Computed values

K₂ZnZrS₄ [No. 10]
functional: PBEsol
bulk modulus: 49 GPa

Ta2Ag [I4/mmm]
functional: AM05
remark: without LO-TO splitting
highest zone-center phonon frequency: 178 cm⁻¹

Ba4Se3Te [I4/mmm]
functional: PET-MAD-S 1.6+D3(BJ) (machine-learned potential)
lowest optical phonon at the zone centre (negative if imaginary): 49.77 cm⁻¹

trigonal selenium [No. 152], biaxial ε∥ = -3%, (101̄0) plane
functional: r2SCAN+D3(BJ)
lowest optical phonon at the zone centre (negative if imaginary): 109.3 cm⁻¹
mean lattice thermal conductivity at 300 K: 1.665 W/(m K)
lattice thermal conductivity across the c axis at 300 K: 0.820 W/(m K)
lattice thermal conductivity along the c axis at 300 K: 3.354 W/(m K)
mean lattice thermal conductivity at 300 K with a single isotope of each element: 1.688 W/(m K)
experimental value: unstrained Se (P3121): thermal conductivity = 2.04 W/(m K) (300 K), thermal conductivity = 4.52 W/(m K) (along c, 300 K, compiled reference value); unstrained Se (gray, P3121): thermal conductivity = 1.31 W/(m K) (in the basal plane, 300 K)

stannite Cu2ZnGeSe4 [I-42m], -3.6% uniaxial strain along [100], other dimensions held
functional: LDA
remark: without LO-TO splitting
highest zone-center phonon frequency: 280 cm⁻¹

SnHfO₃ [No. 160], biaxial ε∥ = -4.5%, (0001) plane
functional: LAK
energy relative to the unstrained cell: 61.48 meV/atom
mean in-plane stress, positive in tension: -15.17 GPa

YAlGa [P-6m2]
functional: r2SCAN
density of states within about 0.2 eV of the Fermi level: 0.448 states/eV per atom
mean Fermi velocity: 6.137 10⁵ m/s
Drude plasma energy (mean over directions): 4.787 eV
Drude plasma energy (in the basal plane): 4.577 eV
Drude plasma energy (along c): 5.182 eV
resistivity times mean free path, ρλ (mean over directions): 14.17 10⁻¹⁶ Ω m²

Ca2Mg3Au [R-3m]
functional: PBEsol
resistivity times mean free path, ρλ (along c): 13.27 10⁻¹⁶ Ω m²
Poisson's ratio (Hill average): 0.288
longitudinal speed of sound in a polycrystal: 4.165 km/s
transverse speed of sound in a polycrystal: 2.273 km/s
elastic Debye temperature: 260.0 K

Nb2IrCo3 [R-3m], on the lattice of Zr2IrCo3
functional: r2SCAN
mean distance to the nearest neighbour: 2.592 Å
mean distance from the Nb site to its 16 nearest neighbours: 2.932 Å

vanadium monoxide [No. 166]
functional: r2SCAN
density of states within about 0.2 eV of the Fermi level: 0.672 states/eV per atom
mean Fermi velocity: 4.733 10⁵ m/s

LaNiN [No. 131]
functional: PBEsol
elastic constant C33: 198.7 GPa
elastic constant C44: 39.00 GPa
Drude plasma energy (mean over directions): 2.083 eV
Drude plasma energy (in the basal plane): 1.999 eV
Drude plasma energy (along c): 2.241 eV
resistivity times mean free path, ρλ (mean over directions): 30.94 10⁻¹⁶ Ω m²

K₂ThSnSe₂S₂ [No. 10]
functional: HLE17
remark: doubtful
hole mass (harmonic mean over directions): 0.801 m_e

La₄AuGa [No. 123]
functional: r2SCAN
resistivity times mean free path, ρλ (along c): 21.56 10⁻¹⁶ Ω m²

Rb₃TlCl₄ [No. 139], biaxial ε∥ = -3%, (100) plane
functional: DD-RSH-CAM
computed smallest direct gap: 6.267 eV

strontium aluminum tantalate [No. 148], with the lattice vectors of Ca₂AlTaO₆
functional: PBEsol
lowest optical phonon at the zone centre (negative if imaginary): 32.82 cm⁻¹
mean electronic relative permittivity: 4.405
long-wavelength refractive index (mean over directions): 2.099
birefringence (extraordinary less ordinary index): -0.009

BaCaOS [No. 186]
functional: LDA
computed smallest direct gap: 3.477 eV